Calculated properties

Compound; Symmetry; Method; Remark; Formation energy [eV/atom]; experiment
Ni2CoPtSi4; Pm, no. 6; PET-OMat-S (machine-learned potential); -; -0.54; -
Sr3HfZr2O9; P4/mmm; DFT (PBE); -; -3.31; -
ordered Hg0.2Zn0.8S; R3m, no. 160; DFT (PBEsol); doubtful: it includes the strain energy of another functional's geometry; -0.66; -
IrNiSi4; R-3m; DFT (PBE); -; -0.40; -
TiNbO4; Cmmm, no. 65; MACE-MPA-0 (machine-learned potential); -; -2.89; -
AuInSe; P4/mmm, no. 123; SevenNet-l3i5 (machine-learned potential); -; 0.09; -
Pb3C2Ge; P3m1, no. 156; PET-OMat-S (machine-learned potential); -; 1.15; -
GaSb; -; PBE+SOC; -; -0.17; formation enthalpy -41.9 kJ/mol